Calculated properties

SrCoF5 in P21/c by r²SCAN+U → largest atomic moment 3.11 μB, magnetisation 0.00 T, lead of parallel spins over the best other order -30 meV per magnetic atom
1T-HfTe2 by r²SCAN+D4, with independent particles → film's extinction coefficient k at 193 nm 1.93, film's refractive index n at 193 nm 1.86
Li2MgGeO4 in Pc by AMSET without the carriers' screening of phonons (r²SCAN's bands fitted to HSE06's, with spin-orbit coupling) → mobility of holes at 900 K by AMSET 0.0 cm²/(V s), peak power factor with holes at 900 K by AMSET 1.1 μW/(cm K²), Seebeck coefficient with 10¹⁹ holes per cm³ at 900 K by AMSET 621 μV/K, peak figure of merit with holes at 900 K for an assumed lattice 0.09, mobility of holes at 900 K by AMSET along the second-best axis 0.0 cm²/(V s), rate at which polar phonons scatter holes in the pure crystal at 900 K 783.6 per ps
Sr2LaN2 in R-3m by DFT-r2SCAN → formation energy -1.01 eV per atom
Ta5W in C2/m, (11-2) face by r²SCAN+rVV10 → work function 4.94 eV
spinel ZnAl2Se4 by DFT-r2SCAN → volume 21.2 Å³ per atom; vs experiment: ZnAl2Se4 (I-4): volume = 23.58 Å³/atom (diffraction)
SmPtGa in Pnma, (201) face by DFT-r2SCAN → work function 3.43 eV
ordered In1.75Ga0.25O3 in C2/c by Boltzmann equation in r²SCAN → share of the lattice thermal conductivity that is tunnelling between modes at 300 K by the Boltzmann equation in r2SCAN 8.70 %, ratio of the best direction's lattice thermal conductivity to the worst's at 300 K by the Boltzmann equation in r2SCAN 1.10, lattice thermal conductivity in its worst direction at 300 K by the Boltzmann equation in r2SCAN 8.73 W/(m K), mean width of the phonons, as a share of their frequency, at 300 K by the Boltzmann equation in r2SCAN 1.97 %, mean lattice thermal conductivity in r2SCAN at 300 K 9.1 W/(m K)
Fe11TiO16 in Pnnm by r²SCAN+U → volume 10.8 Å³ per atom
Sr2MgGe3 in Pnma by DFT-r2SCAN → bulk modulus 40 GPa
cubic perovskite SrSnO3 by DFT-r2SCAN → electronic permittivity 3.87, lowest optical vibration 84 cm⁻¹, highest vibration at Γ, with the longitudinal shift 796 cm⁻¹
K2GeTe4 in P21/c, gap: HSE06, wavelength: 589, thickness: 500 by r²SCAN with independent particles and HSE06's gap → spread of the onset of absorption between polarisations 0.06 eV, absorption coefficient at 589 nm 4.06 per μm, limiting solar efficiency of a film 500 nm thick 21.2 %, electronic permittivity by independent particles 6.20
Bi2O2Se in I4/mmm by strained cells' stresses (r²SCAN) → longitudinal modulus, as AMSET was given it 123 GPa
K2Te3O7 in P-1 by DFT-r2SCAN → formation energy -1.36 eV per atom
ZnWN2 in P63/mmc by DFT-r2SCAN → lattice thermal conductivity in its best direction at 300 K by the Boltzmann equation in r2SCAN 22.62 W/(m K)
Y2FeCrO6 in P21/c by DFT-r2SCAN → shear modulus 95 GPa, Young's modulus 247 GPa
MoF6 in Pnma by r²SCAN+rVV10 → volume 13.4 Å³ per atom; vs experiment: volume = 14.16 Å³/atom (diffraction)
HgBeSe2 in I-42d by r²SCANh (remark: without LO-TO splitting) → highest zone-center phonon 488 cm⁻¹
ordered Mg0.125Cd0.875O in P3m1 by r²SCAN's bands fitted to HSE06's (with spin-orbit coupling) → band gap of the bands used, in HSE06 with spin-orbit coupling 1.45 eV
Nb2Mn3Ni in P63/mmc by DFT-r2SCAN → largest atomic moment 2.99 μB, magnetisation 0.00 T, size of the spin polarisation at Fermi level 0.00 %, lead of parallel spins over the best other order -49 meV per magnetic atom
InSbTe3 in R3m by r²SCANh → calculated band gap 0.57 eV
KSn4Te5 in C2/m, (101) surface by r²SCAN+rVV10 → work function 4.32 eV
Bi2TiO5 in Cmc21 by DFT-HSE06 → lattice thermal conductivity in its best direction at 300 K by the Boltzmann equation in HSE06 1.89 W/(m K)
antiperovskite Ca3TlN by rev-vdW-DF2 → formation energy -0.75 eV per atom